Calculated properties

| Crystal | Space group | Case | measured | Functional | Remark | Result |
|---|---|---|---|---|---|---|
| LaZnAl | C2/m | (001) surface | - | RPBE | - | E_ad of O using RPBE -1.85 eV; RPBE E_ad(CO) -0.98 eV; relative adsorption energy E_ad(O) − E_ad(CO) at the RPBE level -0.88 eV |
| ordered Hf0.75Ti0.25C | #123 | - | - | r2SCAN meta-GGA | - | magnetic moment 0.00 μ_B/atom |
| Mg15BeW8O40 | Cm | - | - | r²SCANh | - | calculated electronic band gap 3.71 eV |
| C14 Laves phase Mg2Cu3Si | - | - | - | r2SCAN meta-GGA | - | energy cost of the most favourable interchange of two atoms of different species 0.71 eV |
| Rb2C2O4 | Pbam | (111) surface | - | r2SCAN meta-GGA | - | ionization potential (IP) 4.91 eV |
| Li3LaPd2 | #12 | (10-1) slab | - | r2SCAN meta-GGA | - | work function Φ 2.90 eV |
| Ba2CdSb2 | #36 | neutral vacancy on the cadmium sublattice (V_{Cd}) | - | r²SCAN+rVV10 | - | vacancy-induced change in total magnetic moment 0.00 Bohr magnetons |
| Sr4BiAsO | #107 | gap: HSE06, wavelength: 589, thickness: 500 | - | r²SCAN with spin-orbit coupling, by independent particles and with the shift to HSE06's gap, at long wavelengths | - | static refractive index (independent-particle approximation with spin-orbit coupling) 2.73; static-limit birefringence Δn(0) at the independent-particle level (SOC included) 0.076 |
| YB | #166 | - | - | r²SCAN+rVV10 | - | specific surface energy of the easiest face in its most favourable termination 1.05 J m-2; work function of the most stable termination of the lowest-energy surface 3.91 eV |
| Ni5Ge3 | #189 | - | - | r2SCAN meta-GGA | - | ρ_calc 8.65 g/cm^3; E_compound − E_competing phases 37 meV atom⁻¹; cohesive energy 4.60 eV/atom; density of states at the Fermi level 0.55 per eV per atom |
| Sc2Hf2N3 | C2/m | (201) surface | - | r2SCAN meta-GGA | - | work function Φ 2.88 eV |
| Ca2Zn5Si | #63 | (041) slab | - | r2SCAN meta-GGA | - | work function Φ 3.29 eV |
| Ta24VW7 | Fmmm | - | - | r2SCAN meta-GGA | - | B_0 219 GPa |
| Ca7MgNb16O32 | #8 | - | - | r²SCANh | - | magnetic moment 0.00 μ_B/atom |
| La5Ge3N | #62 | (101) slab | - | r²SCAN+rVV10 | - | surface energy γ 0.96 J m-2 |
| BiCuS | #62 | - | - | r²SCAN+rVV10 | - | B_0 55 GPa |
| Rb2LiTbCl6 | #225 | - | - | HSE06 hybrid DFT | 4f levels left out | calculated E_g (direct) 6.39 eV |
| Sc3Rh2Ga9 | #71 | (123) slab | - | r2SCAN meta-GGA | - | surface energy γ 1.25 J m-2 |
| Co2MnAl | Fm-3m | - | Co2MnAl (alloy, Pm-3m): formation enthalpy = -110.4 kJ/mol (298 K, high-temperature direct synthesis calorimetry) | r2SCAN meta-GGA | - | E_form -0.36 eV/atom |
| MnTa2Se6 | #12 | - | - | r²SCAN+rVV10 | - | energy per unit area required to peel a layer from the bulk 23.51 meV/Å^2 |
| Pd4Au3Al | #139 | (114) slab | - | RPBE | on (114), next to Al and Pd, at a higher saddle than the lowest, with the bond at 1.49 Å | DFT-RPBE transition state energy for dissociative chemisorption of O2 -0.31 eV |
| Ag3BiTe3 | R-3 | - | - | r²SCAN+rVV10 | - | ρ_calc 7.80 g/cm^3; E_compound − E_competing phases 35 meV atom⁻¹; cohesive energy 2.91 eV/atom |
| CsCaCo4P4 | #123 | - | - | r2SCAN meta-GGA | - | B_0 66 GPa |
| Sc2RuIn | #123 | - | volume = 19.23 Å³/atom (293 K, diffraction) | DFT (PBEsol) | - | mean atomic volume 18.8 Å^3/atom |